{"formula": "SrTi₂SnO₆ (strontium titanium tin oxide)", "sg": "I4mm, No. 107", "xc": "r²SCAN, an upper bound", "ferroelectric double-well depth [meV atom⁻¹]": 46.0, "energy barrier for polarization reversal [meV atom⁻¹]": 46.0}
{"formula": "B₂C₂Ti₂W", "sg": "R3̄m, No. 166", "xc": "isotropic Eliashberg theory in r²SCAN", "isotropic Migdal–Eliashberg critical temperature [K]": 2.4}
{"formula": "Mg₄PdAu₃ intermetallic", "sg": "Im3̄m, No. 229", "xc": "r2SCAN", "modulus of rigidity [GPa]": 37, "Young's modulus (Y) [GPa]": 97}
{"formula": "F₃Mo₄O₉", "sg": "R3, No. 146", "xc": "r2SCAN", "average volume per atom [A^3/atom]": 14}
{"formula": "Ba₂Pd intermetallic", "sg": "P4₂/mnm, No. 136", "case": "pH: 7", "xc": "a Pourbaix diagram (r²SCAN, with tabulated energies of ions and oxides)", "thermodynamic driving force for aqueous decomposition at pH 7 and a potential of 0 V [eV per atom]": 3.11, "atomic fraction lost to dissolution or gas evolution at pH 7 and 0 V (excluding O and H) [%]": 67, "PBR based on oxygen-containing solid products (pH 7, 0 V)": 0.0}
{"formula": "YAlC (yttrium aluminum carbide)", "sg": "Cmcm, No. 63", "xc": "rev-vdW-DF2", "formation energy from the elements [eV per atom]": -0.5}
{"formula": "Na₂NiTiO₄ (sodium nickel titanium oxide)", "sg": "Pbcm, No. 57", "xc": "r²SCAN+U", "formation energy from the elements [eV per atom]": -2.3}
{"formula": "AlB₂CoO₆", "sg": "R3̄, No. 148", "case": "temperature: 300", "xc": "HSE06", "largest eigenvalue of the κl tensor at room temperature (HSE06 + BTE) [W m⁻¹ K⁻¹]": 49.69, "isotopically pure mean κL at room temperature (HSE06, BTE) [W m⁻¹ K⁻¹]": 46.88, "four-phonon scattering rate normalized to the total rate for heat-carrying phonons at room temperature (BTE at the HSE06 level) [%]": 2.0, "phonon mean free path at 50% cumulative lattice thermal conductivity at room temperature (BTE, HSE06) [nm]": 63.0, "aa component of the lattice thermal conductivity tensor at room temperature (phonon Boltzmann equation, DFT-HSE06) [W m⁻¹ K⁻¹]": 49.69, "bb component of the lattice thermal conductivity tensor at room temperature (BTE with HSE06 force constants) [W m⁻¹ K⁻¹]": 49.69}
{"formula": "Ru₂NbIn intermetallic", "sg": "P4/mmm, No. 123", "xc": "r²SCAN+rVV10", "D_calc [g/cc]": 10.64, "E_coh per atom [eV per atom]": 6.04, "D(EF) [per eV per atom]": 0.355}
{"formula": "AuScO₂ (gold scandium oxide)", "sg": "R3̄m, No. 166", "xc": "r2SCAN", "bulk elastic modulus [GPa]": 150}
{"formula": "Mg₂AgB₃ (magnesium silver boride)", "sg": "Cmcm, No. 63", "xc": "r2SCAN", "modulus of rigidity [GPa]": 77, "Young's modulus (Y) [GPa]": 190}
{"formula": "Ba₈In₈O₁₉ (barium indium oxide)", "sg": "Cm, No. 8", "case": "(201)-oriented surface", "xc": "r2SCAN", "remark": "may be polar", "surface formation energy [J/m²]": 0.9}